Computed values

crystal  space group  system  experiment  functional  remark  result
Sr2MnO3  Immm  -  -  DFT-HSE06  -  v_t (polycrystal) 3.483 km s⁻¹; Θ_D (elastic) 468.0 K
cubic perovskite SrSiO3  -  at 5 GPa  SrSiO3 (C2/c) at ambient pressure: static permittivity 7 (approximate value)  DFT-PBEsol  -  ε(0) 17.6
SrBa2SO6  Fm-3m  at 3 GPa  -  DFT-PBEsol  -  lowest optical phonon frequency at Γ (imaginary shown as negative) 118.3 1/cm; average high-frequency dielectric constant 4.210; mean long-wavelength refractive index 2.052; extraordinary minus ordinary refractive index 0.000
Cd3Mg3Se5Te  P3m1  -  -  DFT-HSE06  without LO-TO splitting  highest phonon wavenumber at q = 0 (without LO–TO splitting) 312 1/cm
Al2Ga3P3As2  R3m  -  -  AM05  doubtful: it includes the strain energy of another functional's geometry  formation energy from the elements -0.41 eV/atom
Zr2TiHfN  Pmmm  -  -  DFT-HSE06  -  density of electronic states g(E) within roughly 0.4 eV on either side of the Fermi level 0.688 states/eV per atom; highest zone-center phonon frequency of the computed cell 556.7 1/cm; Hf2Zr2N–Ti2Zr2N mixing energy (P4/mmm endmembers as reference) -4.648 meV/atom
ω-Zr  P6/mmm  -  -  DFT-PBEsol  -  density of electronic states g(E) within roughly 0.2 eV on either side of the Fermi level 0.990 states/eV per atom; Fermi velocity averaged over the Fermi surface 3.323 10⁵ m/s; polarization-averaged intraband plasma energy 4.195 eV; intraband plasma energy for polarisation parallel to the basal plane 4.176 eV; Drude ħω_p (c-axis component) 4.233 eV; direction-averaged ρλ 12.29 10⁻¹⁶ Ω m²
SiSe2  I-42d  -  -  DFT-PBEsol  -  shear modulus (VRH average) 15.30 GPa; Young's modulus E in the Hill approximation 37.50 GPa; stiffness matrix element C11 45.47 GPa; stiffness matrix element C12 -1.97 GPa; stiffness matrix element C13 22.30 GPa
Hg4S2SeTe  I-42m  -  -  vdW-DF3-opt2  -  atomic volume 29.4 Å^3/atom
Sc2Se3  P-3m1  on the lattice of Sc2S3  unstrained Sc2Se3 (Fddd): band gap 2.13 eV  DFT (LDA)  -  computed energy band gap 0.45 eV
Ga3Ru2La  P6/mmm  -  -  OFR2  -  formation energy from the elements -0.43 eV/atom
CoRu2  P-62m  -  -  DFT-r2SCAN  -  crystallographic density D_x 11.62 g/cm³; average distance from each atom to its closest neighbor 2.563 angstrom; a 4.561 angstrom; c-axis lattice parameter 4.141 angstrom; ⟨d_NN⟩ (Co site, 12-fold coordination) 2.595 angstrom
VCa5O6  C2/m  -  -  MVS  not the ground state  maximum local spin moment 2.597 μB
Hf2N2Se  P63/mmc  -  -  PET-OMat-S (machine-learned potential)  without LO-TO splitting  highest phonon wavenumber at q = 0 (without LO–TO splitting) 641 1/cm
HfMgK2Te4  I-42m  -  -  DFT-HSE06  -  computed direct gap E_g,dir 2.597 eV
TlAgTe  Pnma  -  -  DFT-r2SCAN  without LO-TO splitting  highest phonon wavenumber at q = 0 (without LO–TO splitting) 128 1/cm
Hf2S  P63/mmc  -1.5% biaxial strain in the (0001) plane  -  DFT-r2SCAN  doubtful  density of electronic states g(E) within roughly 0.2 eV on either side of the Fermi level 0.466 states/eV per atom
GaIn2AlO6  P-6m2  on the lattice of ScIn2GaO6  -  CAM-B3LYP  -  computed direct gap E_g,dir 6.286 eV
hcp Ti  -  -  plasma energy 2.52 eV (Drude fit by eye to infrared optical constants)  DFT-r2SCAN  -  density of electronic states g(E) within roughly 0.2 eV on either side of the Fermi level 0.932 states/eV per atom; Fermi velocity averaged over the Fermi surface 3.113 10⁵ m/s; polarization-averaged intraband plasma energy 3.910 eV; intraband plasma energy for polarisation parallel to the basal plane 3.844 eV; Drude ħω_p (c-axis component) 4.038 eV; direction-averaged ρλ 12.02 10⁻¹⁶ Ω m²
Zn2MgO3  P3m1  -  -  PET-OMAD-S (machine-learned potential)  -  incompressibility 134 GPa
MgCd2ZnS4  Pm  -  -  DFT-PBEsol  -  computed energy band gap 1.65 eV
HgZn2CoMg2  C2/m  -  -  DFT-HSE06  -  density of electronic states g(E) within roughly 0.2 eV on either side of the Fermi level 0.371 states/eV per atom
ZnTe  F-43m  -  static permittivity 10.1 (zincblende, single crystal)  r2SCAN+D3(BJ)-ATM  -  ε(0) 10.3
RuOsP4  P2/m  -  -  PET-MAD-S 1.6 (machine-learned potential)  without LO-TO splitting  highest phonon wavenumber at q = 0 (without LO–TO splitting) 503 1/cm
GaPt2Zr2P  I-42d  -  -  DFT-r2SCAN  without LO-TO splitting  highest phonon wavenumber at q = 0 (without LO–TO splitting) 273 1/cm
SnSiGe2  P-4m2  at 2 GPa  -  DFT-r2SCAN  -  atomic volume 24.1 Å^3/atom
Ti2SeS  Imma  -  -  DFT-r2SCAN  -  density of electronic states g(E) within roughly 0.2 eV on either side of the Fermi level 0.711 states/eV per atom
Pb3ZnSe2Te2  R3m  -  -  DFT-r2SCAN  -  direction-averaged hole mass m_h (harmonic mean) 0.695 m₀
Cu2AgSbTe4  I-42m  at 6 GPa  -  r2SCAN+SOC  -  density of electronic states g(E) within roughly 0.2 eV on either side of the Fermi level 0.117 states/eV per atom
CsLiZrBr4Cl2  C2  -  -  DFT-r2SCAN  -  formation energy from the elements -2.00 eV/atom
Zn5MgTe6  P3m1  -0.8% biaxial strain in the (10-10) plane  -  DFT-r2SCAN  -  lowest optical phonon frequency at Γ (imaginary shown as negative) 23.63 1/cm; average high-frequency dielectric constant 7.260; mean long-wavelength refractive index 2.695
CuAu-ordered GaCuS2  -  -  GaCuS2 (chalcopyrite, I-42d): band gap 2.38 eV (298 K)  rSCAN  -  computed direct gap E_g,dir 0.883 eV